{"formula": "Nb₂VSi₂", "sg": "P4/mbm", "xc": "DFT (r2SCAN)", "average volume per atom [Å³/atom]": 15.0}
{"formula": "Ta3Ni", "sg": "Pm-3n", "xc": "DFT (PBEsol)", "average volume per atom [Å³/atom]": 16.0}
{"formula": "SnSeO", "sg": "P3₁", "case": "+1% equibiaxial strain in (0001)", "xc": "MACE-MPA-0+D3(BJ) (machine-learned potential)", "average volume per atom [Å³/atom]": 24.8}
{"formula": "Sc₄W₃S", "sg": "Cmmm", "xc": "HISS", "average volume per atom [Å³/atom]": 19.1}
{"formula": "InAl3P4", "sg": "Amm2", "case": "+1% biaxial strain in the (100) plane", "xc": "OFR2", "average volume per atom [Å³/atom]": 21.8}
{"formula": "RbCdInI₄Br₂", "sg": "C2", "case": "-0.75% equibiaxial strain in (001)", "xc": "hybrid DFT (HSE06)", "average volume per atom [Å³/atom]": 43.0}
{"formula": "Mg₂Ge₃ZnS₆", "sg": "P2/m", "case": "P = 9 GPa", "xc": "DFT (PBEsol)", "average volume per atom [Å³/atom]": 16.3}
{"formula": "SnTaMoS₆", "sg": "P3m1", "case": "P = 1.5 GPa", "xc": "DFT (LDA)", "average volume per atom [Å³/atom]": 18.1}
{"formula": "Cd₂Zn₃Se₅", "sg": "I4̄m2", "case": "+2.4% equibiaxial strain in (001)", "xc": "SevenNet-0 (machine-learned potential)", "average volume per atom [Å³/atom]": 26.4}
{"formula": "BaLaCuS2Se", "sg": "Cmcm", "case": "+1.5% biaxial strain in the (100) plane", "xc": "DFT (PBEsol)", "average volume per atom [Å³/atom]": 26.2}
{"formula": "Ag₃GeS₄", "sg": "Pmn2₁", "xc": "DFT (PBEsol)", "average volume per atom [Å³/atom]": 21.5}
{"formula": "TaSb", "sg": "P2₁3", "xc": "hybrid DFT (HSE06)", "average volume per atom [Å³/atom]": 19.6}
{"formula": "TiIrCuIn", "sg": "F4̄3m", "xc": "WC", "average volume per atom [Å³/atom]": 15.3}
{"formula": "Cu2HgSiO4", "sg": "Pmn21", "case": "-0.75% uniaxial strain along [010]", "xc": "optB88-vdW", "average volume per atom [Å³/atom]": 12.3}
{"formula": "Ti₄Mo", "sg": "R3̄m", "xc": "PET-OMat-S (machine-learned potential)", "average volume per atom [Å³/atom]": 16.7}
{"formula": "Ba₂MgAgAl₄", "sg": "C2/m", "case": "uniaxial [010] strain of +0.8%", "xc": "DFT (PBEsol)", "average volume per atom [Å³/atom]": 27.5}
{"formula": "Ag2CdSiSTe3", "sg": "P1", "case": "P1 order with 50% unlike pairs", "xc": "hybrid DFT (HSE06)", "average volume per atom [Å³/atom]": 29.2}
{"formula": "BaAsO₃", "sg": "Fm3̄m", "xc": "MACE-MPA-0 (machine-learned potential)", "average volume per atom [Å³/atom]": 13.7}
{"formula": "Co₂Pd₂Cu₃", "sg": "Imm2", "xc": "MACE-MPA-0 (machine-learned potential)", "average volume per atom [Å³/atom]": 12.8}
{"formula": "Zr3Ta3Ir2", "sg": "Pmm2", "xc": "DFT (PBEsol)", "average volume per atom [Å³/atom]": 17.8}
{"formula": "YZn₄Ga₂", "sg": "Cmmm", "case": "P = 5 GPa", "xc": "PET-OMat-S (machine-learned potential)", "average volume per atom [Å³/atom]": 16.5}
{"formula": "Sc₄SbTe₃", "sg": "Cmmm", "xc": "MACE-MPA-0 (machine-learned potential)", "average volume per atom [Å³/atom]": 25.8}
{"formula": "MnPd₃Ni₁₂", "sg": "P4/mmm", "xc": "HISS", "average volume per atom [Å³/atom]": 12.9}
{"formula": "α-tellurium dioxide", "case": "uniaxial [001] strain of +1%", "xc": "DFT (PBEsol)", "average volume per atom [Å³/atom]": 14.5, "experiment": "unstrained TeO2 (P41212): volume 14.70 Å³/atom (diffraction)"}
{"formula": "2H-molybdenum ditelluride", "xc": "vdW-DF-cx", "average volume per atom [Å³/atom]": 25.5, "experiment": "volume 24.96 Å³/atom (diffraction)"}
{"formula": "WCr₄Mo₂", "sg": "R3̄m", "xc": "SG4", "average volume per atom [Å³/atom]": 13.1}
{"formula": "TaFe₄Cd", "sg": "F4̄3m", "xc": "DFT (r2SCAN)", "average volume per atom [Å³/atom]": 13.6}
{"formula": "Sc₄C₃", "sg": "I4̄3d", "case": "+0.5% equibiaxial strain in (001)", "xc": "hybrid DFT (HSE06)", "average volume per atom [Å³/atom]": 13.5}
{"formula": "CdZn₇Se₈", "sg": "P3m1", "xc": "MACE-MPA-0 (machine-learned potential)", "average volume per atom [Å³/atom]": 24.5}
{"formula": "Hf₃RhFe₂Al₃", "sg": "P6̄2m", "xc": "DFT (PBEsol)", "average volume per atom [Å³/atom]": 15.5}
{"formula": "LiBa₂O₆I", "sg": "Fm3̄m", "xc": "DFT (PBEsol)", "average volume per atom [Å³/atom]": 13.5}
{"formula": "Li₂SrGeSe₄", "sg": "I4̄2m", "case": "P = 0.5 GPa", "xc": "DFT (r2SCAN)", "average volume per atom [Å³/atom]": 24.0}